Calculated properties

DFT (PBEsol) gives SrCaZr$_{2}$O$_{6}$ [No. 146] (window: 120 400) a Raman scattering efficiency of the strongest peak in the 120–400 cm⁻¹ range of 64.0 10⁻⁹ per cm and steradian, a total Raman scattering efficiency in the 120–400 cm⁻¹ range (excluding LO modes) of 300.3 10⁻⁹ per cm and steradian, an integrated intensity of the strongest Raman peak between 120 and 400 cm⁻¹ relative to the whole spectrum of 12 % and an ω$_{max}$(Γ) without LO-TO splitting of 774 1/cm.
r2SCAN+rVV10 predicts that BaCl$_{3}$ [No. 194] has a calculated band-gap energy of 0.0 eV.
derived from a sum over the Fermi surface (r2SCAN on LDA's structure, without spin-orbit coupling) gives LuTa3C3N [P4/nmm] a range of the plasma energy ħω_p over all directions (highest minus lowest) of 3.23 eV.
r2SCAN meta-GGA predicts that CaRhGe$_{2}$ [No. 63] has a mean atomic volume of 20 Å^3/atom.
phonons alone in r2SCAN, at 300 K predicts that PrRh2Si2 [I4/mmm] has an electron MFP at room temperature from r²SCAN of 7.7 nm.
r2SCAN meta-GGA gives K$_{3}$Au$_{5}$Cd$_{2}$ [No. 65] a magnetic moment per atom of 0.0 μ_B/atom.
DFT (PBEsol) predicts that LiNi$_{2}$Al$_{3}$ [No. 164] has an intrinsic resistivity at 300 K of 8 μΩ-cm.
r2SCAN+rVV10 with independent particles and G0W0's gap, where absorption reaches 1 per μm predicts that NaSnTeI [No. 25] has a photon energy at which the absorption coefficient reaches 1 μm⁻¹ of 0.93 eV.
r2SCAN+rVV10 gives Na2SnSe3 [Cmc21] an E$_{form}$ of -0.9 eV atom⁻¹.
r2SCAN meta-GGA gives CdPtF$_{6}$ [No. 148] an ω$_{max}$(Γ) without LO-TO splitting of 613 1/cm, a strongest Raman mode frequency of 613 1/cm, a dS/dΩ of the strongest Raman line with ω > 50 cm⁻¹ of 238.5 10⁻⁹ per cm and steradian, a total Raman dS/dΩ (non-LO modes with ω > 50 cm⁻¹) of 618.8 10⁻⁹ per cm and steradian and an integrated intensity of the strongest Raman peak relative to the total above 50 cm⁻¹ (LO modes excluded) of 39 %.
r2SCAN+rVV10 predicts that thorium monoselenide [No. 225] has an E$_{form}$ of -1.7 eV atom⁻¹.
r2SCAN, from the Fermi surface predicts that Lu5Ge3 [P63/mcm] has a directionally averaged Drude plasma energy of 2.01 eV.
r2SCAN meta-GGA predicts that Ho$_{2}$MgTiO$_{6}$ [No. 11] has a mean atomic volume of 11 Å^3/atom.
r2SCAN+rVV10 gives yttrium monotelluride [No. 187] a maximum on-site magnetic moment of 0.33 μ_B, a magnetization of 0.17 T, a magnitude of the spin polarization at the Fermi level of 17 % and an energy of the lowest non-ferromagnetic order relative to the ferromagnetic state of 34 meV per magnetic atom.
HSE06 hybrid DFT gives YbB$_{2}$S$_{4}$ [No. 97] a calculated band-gap energy of 2.0 eV.
AMSET (r2SCAN's bands fitted to HSE06's, with spin-orbit coupling) gives Cu$_{2}$PdWTe$_{4}$ [No. 111] (temperature: 300, bands: hse06, carriers: electrons, doping: 19) an AMSET thermopower at n = 10¹⁹ cm⁻³ and T = 300 K of -434 μV K⁻¹, an n-type PF_max at room temperature calculated with AMSET of 22.5 μW/(cm K²) and a maximum figure of merit zT under electron doping at room temperature using an assumed lattice thermal conductivity of 0.50.
r2SCAN meta-GGA gives ScRh$_{6}$P$_{4}$ [No. 174] a theoretical density of 8.48 g/cc, an E$_{compound}$ − E$_{competing}$ phases of 46 meV per atom, a cohesion energy of 5.52 eV atom⁻¹ and an electronic density of states at the Fermi level N(E$_{F}$) of 0.39 per eV per atom.
r2SCAN+rVV10 gives AlAsSe$_{3}$ [No. 36] a theoretical density of 4.57 g/cc, an E$_{compound}$ − E$_{competing}$ phases of 50 meV per atom and a cohesion energy of 3.50 eV atom⁻¹.
r2SCAN meta-GGA predicts that ZrHCl [No. 166] has a magnetic moment per atom of 0.0 μ_B/atom.
r2SCAN+rVV10 predicts that PbTaS2 [P63/mmc] has a calculated band-gap energy of 0.0 eV. As measured, it has a band gap of 0 eV (a metal, no gap).
r2SCAN meta-GGA gives CuSi$_{2}$P$_{3}$ [No. 36] a CBM effective mass of 0.41 m_0.
r2SCAN+rVV10 predicts that TlPbOF [Pmn21] has a mean atomic volume of 21 Å^3/atom.
HSE06 hybrid DFT predicts that Be$_{2}$TaN$_{3}$ [No. 164] has a calculated band-gap energy of 1.6 eV.
r2SCAN meta-GGA predicts that Y6Se5 [C2/m] has a solar absorptance of a flat surface of 39 %, a localised surface plasmon Q factor (−ε$_{1}$/ε$_{2}$) for 633 nm light of 1.05, a R at 633 nm of 66 %, a visible light transmittance of a film 10 nm thick of 55 %, a polarization contrast in reflectance at 633 nm of 2 points and a ⟨ε$_{2}$^inter⟩ (λ = 800–2500 nm) of 37.1.